Within HSE, KO4Cl in F-43m is found to have a computed band gap of 6.91 eV. Experiment gives KO4Cl (Pnma) a band gap of 6.0 eV (approximate value).
Within PBE+D3(BJ), Sn3PtS6Se2 in Cm (at 3 GPa) is found to have a volume of 20.5 Å³ per atom.
Within LAK, cubic HfMoCo4 in F-43m is found to have a density of states within about 0.2 eV of the Fermi level of 1.486 states/eV per atom.
Within GGA-PBEsol, a free-standing 2D crystal of Bi3InTe6 (remark: doubtful) is found to have an ionization potential of 5.44 eV.
rhombohedral strontium yttrium ruthenate in R-3 was studied in GGA-PBE, where its density equals 5.463 g/cm³, its mean distance to the nearest neighbour equals 2.113 Å, its lattice constant a equals 5.873 Å, its lattice constant c equals 14.08 Å and its mean distance from the Y site to its 6 nearest neighbours equals 2.227 Å.
Within HSE06@PBE, orthorhombic GeSi5 in Cmc2_1 is found to have a computed band gap of 0.97 eV.
Within GGA-PBE, a free-standing 2D crystal of HfTiSe2Te2 (uniaxial strain of +2.4% in the sheet plane, transverse to the shortest primitive vector) is found to have a work function of 4.96 eV.
Within GGA-PBEsol, BaGaGeH in P3m1 (remark: doubtful) is found to have a mean distance to the nearest neighbour of 2.165 Å.
Within GGA-PBEsol, orthorhombic Ru2PtPd2Ni3 in Pmm2 is found to have a formation energy of 0.17 eV per atom.
tetragonal Ga3P2As in I-4m2 was studied in GGA-PBE, where its density equals 4.401 g/cm³, its mean distance to the nearest neighbour equals 2.408 Å, its lattice constant a equals 3.951 Å, its lattice constant c equals 16.73 Å and its mean distance from the Ga site to its 4 nearest neighbours equals 2.418 Å.
Within MACE-MPA-0 (machine-learned potential), CaFeF4 in I4/mcm (+2.4% biaxial strain in the (001) plane) is found to have an energy relative to the unstrained cell of 5.519 meV/atom and a mean in-plane stress, positive in tension of 2.651 GPa.
Within MACE-MPA-0 (machine-learned potential), trigonal K2ZrWCl6 in P-3m1 (remark: doubtful: it relaxed to a cell whose proportions differ from the given one's by over 8%) is found to have a lowest optical phonon at the zone centre (negative if imaginary) of -63.20 cm⁻¹.
Within GGA-PBEsol, orthorhombic SnGe2SiO8 in Imm2 ((100) biaxial strain, ε = +1.5%) is found to have an energy relative to the unstrained cell of 7.452 meV/atom and a mean in-plane stress, positive in tension of 8.218 GPa.
Within PET-OMat-S (machine-learned potential), RuNi3Ge2Si2 in Pm is found to have a volume of 13.3 Å³ per atom.
Within GGA-PBEsol, orthorhombic Hg5S2Se2Te in Imm2 (ordered Imm2 structure with 29% unlike-atom pairs) is found to have a volume of 28.6 Å³ per atom.
Within GLLB-SC, monoclinic MgCd2BeTe4 in Cm is found to have a mean electron effective mass of 0.14 electron masses.
hexagonal niobium monophosphide in P6_3/mmc was studied in PET-OMAD-S (machine-learned potential), where its elastic Debye temperature equals 526.1 K.
Within GGA-PBEsol, tetragonal ordered In0.5Al0.5Sb in P-4m2 is found to have a computed smallest direct gap of 0.483 eV.
monoclinic FeAuB8 in C2/m was studied in PET-OMat-S (machine-learned potential), where its lowest optical phonon at the zone centre (negative if imaginary) equals 51.09 cm⁻¹.
Within PET-OMat-S (machine-learned potential), orthorhombic zirconium monosilicide in Cmcm is found to have a volume of 20.8 Å³ per atom. Experiment gives ZrSi (Cmcm) a volume of 17.49 Å³/atom (diffraction).
rhombohedral MgZn3SnO6 in R3m (ε = +1% along [1-100], all other strain components zero) was studied in GGA-PBE, where its energy relative to the unstrained cell equals 0.643 meV/atom and its uniaxial stress, positive in tension equals 2.000 GPa.
orthorhombic SrCdOTe in Cmcm was studied in revPBE+D3(BJ), where its computed smallest direct gap equals 0.363 eV.
Within PET-OMat-S (machine-learned potential), hexagonal ordered Ta0.5Nb0.5Co3 in P-6m2 (uniaxial strain ε = -1.5% along [11-20]) is found to have a volume of 12.0 Å³ per atom.
Within r²SCAN, orthorhombic Hf2CSi in Pmm2 is found to have a computed band gap of 0.00 eV.